- Rb₂Cu₂TiS₄ (P4₂/mcm): HSEsol E_form -1.2 eV/atom
- NaLiHSiB₃O₈ (P2₁/c): DFT-PBEsol calculated band gap 5.3 eV
- KPb₂Cl₅ (P2₁/c), geometry: r2SCAN-rVV10: G0W0 and the Bethe-Salpeter equation, for the lowest exciton, which may be dark or indirect (remark: it relaxed far from the starting structure; estimated for the indirect exciton, with the direct one at 5.08 eV) calculated optical energy gap 4.94 eV [measured: band gap = 4.79 eV (monoclinic)]
- Ba₂BiInSe₅ (Cmc2₁): MS2 cell parameter a 4.330 angstrom, b-axis lattice constant 19.232 angstrom, c-axis lattice parameter 13.222 angstrom [measured: a = 4.328, b = 19.117, c = 13.181 Å (293 K, diffraction, on the paper's own axes)]
- antifluorite Mg₂Si: revTPSS cell parameter a 6.339 angstrom [measured: a = 6.353 Å (295 K, powder X-ray diffraction)]
- Sn2Ta2O7 (Fd-3m): DFT-r2SCAN E_form -2.4 eV/atom
- Tb4GaSbS9 (Aea2), on the r2SCAN structure: an optimally tuned hybrid (remark: 4f levels left out) calculated band gap 3.5 eV [measured: band gap = 2.44 eV (orthorhombic)]
- GaCl₃ (C2/m): MS2 cell parameter a 12.561 angstrom, b-axis lattice constant 7.073 angstrom, c-axis lattice parameter 7.320 angstrom, β angle 126.99 deg
- cubic Dy₂O₃: RPBE E_form -3.4 eV/atom [measured: formation enthalpy = -1865 kJ/mol (C-type (bcc), 298.15 K)]
- Mo₂BC (Cmcm): HSEsol bulk elastic modulus 370 GPa
- hauerite (MnS2) (Pa-3): PBE+U cell parameter a 6.181 angstrom [measured: a = 6.101 Å (hauerite)]
- gamma-Sn₃N₄: HSEsol calculated band gap 1.9 eV [measured: band gap = 1.6 eV (γ, spinel, direct, approximate)]
- YBCO (Ba2YCu3O7): DFT-r2SCAN cell parameter a 3.820 angstrom, b-axis lattice constant 3.868 angstrom, c-axis lattice parameter 11.638 angstrom [measured: a = 3.821, b = 3.885, c = 11.676 Å (diffraction, on the paper's own axes)]
- C40 TaSi2 (P6422): r²SCAN+D3 volume per atom 14 Å^3/atom [measured: volume = 14.47 Å³/atom (diffraction)]
- tetragonal GdC₂: revPBE+D3 spin moment of gadolinium 6.81 μB
- hübnerite (MnWO₄): PBEsol, Reuss's bound at 300 K, on the crystal relaxed again in that bulk elastic modulus 126 GPa [measured: bulk modulus = 131 GPa (single crystal, high-pressure single-crystal diffraction of Macavei and Schulz)]